wurtzite-stannite HgCu2SiS4
functional: r²SCAN
electronic permittivity by r2SCAN: 8.04

La2Sr2O5 (space group Cmce, orthorhombic)
functional: r²SCAN
electronic permittivity by r2SCAN: 4.24

Nb3LaO9 (space group C2/m, monoclinic)
functional: r²SCAN
electronic permittivity by r2SCAN: 5.42

cadmium carbodiimide (space group R-3m, rhombohedral)
functional: r²SCAN
electronic permittivity by r2SCAN: 4.14

Ti3MgLa2Ca2O12 (space group P1, triclinic)
functional: r²SCAN
electronic permittivity by r2SCAN: 5.11

tetragonal NaTaO3 (space group P4/mbm)
functional: r²SCAN
electronic permittivity by r2SCAN: 4.73

CuGa2AsS2 (space group I-4m2)
functional: r²SCAN
electronic permittivity by r2SCAN: 9.42

GaCdPS (space group P3m1, trigonal)
functional: r²SCAN
electronic permittivity by r2SCAN: 7.35

SnTi3O8 (space group P2, monoclinic)
functional: r²SCAN
electronic permittivity by r2SCAN: 5.88

dialuminum triselenide (space group Cc, monoclinic)
functional: r²SCAN
electronic permittivity by r2SCAN: 5.34

Ti4Li2O9 (space group P-3c1, trigonal)
functional: r²SCAN
electronic permittivity by r2SCAN: 5.36

Lu3SbO7 (space group Cmcm, orthorhombic)
functional: r²SCAN
electronic permittivity by r2SCAN: 4.01

BeSnSb2 (space group I-42d)
functional: r²SCAN
electronic permittivity by r2SCAN: 13.98

protoenstatite (magnesium metasilicate)
functional: r²SCAN
electronic permittivity by r2SCAN: 2.68
experimental value: MgSiO3 (Pbca): electronic permittivity = 2.69 (along b, 60 K, polarised infrared reflectance)

chalcopyrite-type BeSiP2
functional: r²SCAN
electronic permittivity by r2SCAN: 8.68

SrSiN2 (space group P21/c, monoclinic)
functional: r²SCAN
electronic permittivity by r2SCAN: 4.43